Calculated properties

Pb2ZrTiO6 (P4mm) | hybrid DFT (HSE06) | calculated band gap Eg 3.7 eV
NbMoPt6 (P-6m2) | DFT (r2SCAN) | calculated band gap Eg 0.0 eV
Cd6SeSTe4 (P3), [1-100] axis strained uniaxially by -2.4% | DFT (r2SCAN) | conduction-band effective mass 0.10 m_e
Nd2Li3Ag (R-3m), +3% uniaxial strain along [0001] | DFT-PBEsol | cell length a 5.513 Å | lattice constant c 15.33 Å | mass per unit volume 5.152 g/cm3 | ⟨dNN⟩ 2.955 Å | minimum distance from Ag to its nearest neighbors 3.010 Å | longest center-to-vertex distance in the Ag coordination polyhedron 3.225 Å
CSnO4 (C2) | optB88-vdW | heat of formation -1.3 eV atom⁻¹
Hf3SnO8 (Amm2), under biaxial strain of +3.6% in the (001) plane | DFT-PBE | calculated minimum direct energy gap 2.364 eV
ordered W0.5Mo0.5S2 (R3m) | DFT (LDA) | hole eff. mass (directional harmonic avg.) 0.637 m_e
ordered WSe1.75S0.25 (Cm), under biaxial strain of -1% in the (001) plane | GFN1-xTB (tight binding) (remark: doubtful) | conduction-band effective mass 0.55 m_e
Ti3SiC4 (P-43m) | PET-OMat-S (machine-learned potential) | G_VRH 45.42 GPa | VRH-averaged elastic modulus E 124.7 GPa | stiffness matrix element C11 205.6 GPa | stiffness matrix element C12 141.2 GPa | stiffness matrix element C44 57.17 GPa
Pb3SSeTe (P3m1) | DFT-PBEsol | bulk modulus B0 52 GPa
B2 PdAl (Pm-3m), +0.5% biaxial strain in the (110) plane | MACE-MPA-0 (machine-learned potential) | E_strain 0.520 meV per atom | average in-plane normal stress (+ tensile, − compressive) 1.146 GPa
CuZnO2 (P3m1) | SevenNet-0 (machine-learned potential) | G_VRH 24.15 GPa | VRH-averaged elastic modulus E 68.06 GPa | stiffness matrix element C11 165.4 GPa | stiffness matrix element C12 122.0 GPa | stiffness matrix element C13 97.38 GPa | stiffness matrix element C33 164.7 GPa
SrTiO3 (Imma), under biaxial strain of -0.8% in the (001) plane | DFT (LDA) | calculated band gap Eg 1.9 eV [expt.: unstrained SrTiO3 (perovskite, Pm-3m): band gap = 3.1 eV (indirect)]
ordered GaTe0.5S0.5 (R-3m) | PET-OMAD-S (machine-learned potential) | bulk modulus B0 60 GPa
Mn2ZrSnO6 (R3) | rigid-ion Morse (force field) (remark: without LO-TO splitting) | highest Γ-point phonon frequency 837 1/cm
ordered W0.5Mo0.5N (P-3m1), under biaxial strain of +3% in the (11-20) plane | DFT (r2SCAN) | out-of-plane strain ε⊥ for the (11-20) orientation -2.080 %
PbGe9 (Imm2) | DFT-PBEsol (remark: doubtful) | electronic DOS in a window of about ±0.2 eV centered on the Fermi energy 0.061 states/eV per atom
TiSnS4 (P-3m1), under biaxial strain of -0.8% in the (0001) plane | PBE+D3(BJ) | cell length a 3.503 Å | lattice constant c 11.41 Å | mass per unit volume 4.039 g/cm3 | ⟨dNN⟩ 2.491 Å | minimum distance from Ti to its nearest neighbors 2.442 Å | longest center-to-vertex distance in the Ti coordination polyhedron 2.442 Å
Li2H6SeSO10 (P1) | r²SCAN+D3(BJ)-ATM (remark: doubtful: this method may have relaxed the cell to another structure than the given one) | hole eff. mass (directional harmonic avg.) 4.133 m_e
Sc2AlN3 (I-4m2) | DFT (LDA) | bulk modulus B0 169 GPa
ZrSi5C6 (R3) | GFN1-xTB (tight binding) | calculated band gap Eg 1.3 eV
Na2Ag8Te3Se3 (Pmm2) | DFT-PBEsol | calculated band gap Eg 0.0 eV
CuMnP2O8 (P21/m) | PBE+U | net magnetization 0.3 μ_B/atom
TiMoCo3Al3 (R-3m) | MACE-MPA-0 (machine-learned potential) | G_VRH 60.11 GPa | VRH-averaged elastic modulus E 158.5 GPa | stiffness matrix element C11 249.9 GPa | stiffness matrix element C12 90.97 GPa | stiffness matrix element C13 86.87 GPa | stiffness matrix element C33 284.0 GPa
In4SeS3 (Pm) | HSE06@PBE | calculated band gap Eg 1.3 eV
WS2 (P63/mmc), under biaxial strain of +3.6% in the (0001) plane | PBE+D3(BJ) (remark: without LO-TO splitting) | highest Γ-point phonon frequency 420 1/cm [expt.: WS2 (P63/mmc): highest zone-centre phonon = 438 cm⁻¹ (at 300 K, by infrared reflectance, on a pressed pellet)]
Ba2SrTi3O9 (Cmmm), under biaxial strain of -0.5% in the (001) plane | DFT-PBEsol | calculated band gap Eg 1.8 eV
ordered Ge0.5Si2.5N4 (Pm), under biaxial strain of +1.2% in the (010) plane | PET-OMat-S+D3(BJ) (machine-learned potential) | E_strain 5.078 meV per atom | average in-plane normal stress (+ tensile, − compressive) 6.105 GPa
Rh2O3(II)-type In2O3 | DFT-PBE | cell length a 8.087 Å | cell parameter along the b axis 5.593 Å | lattice constant c 5.685 Å | mass per unit volume 7.171 g/cm3 | ⟨dNN⟩ 2.171 Å | minimum distance from In to its nearest neighbors 2.165 Å [expt.: a = 7.929, b = 5.482, c = 5.59 Å (powder, on the paper's own axes); In2O3 (cubic, Ia-3): density = 7.18 g/cm³ (298 K)]
WMoS2Se2, two-dimensional structure, +3.2% uniaxial strain along the shortest lattice vector | GFN1-xTB (tight binding) (remark: without LO-TO splitting) | highest Γ-point phonon frequency 386 1/cm
SnWTe8 (P422) | DFT-PBEsol | calculated band gap Eg 0.0 eV
ordered Hf0.25Ti0.75Si (Pm) | DFT-PBEsol | volume 15 Å³ per atom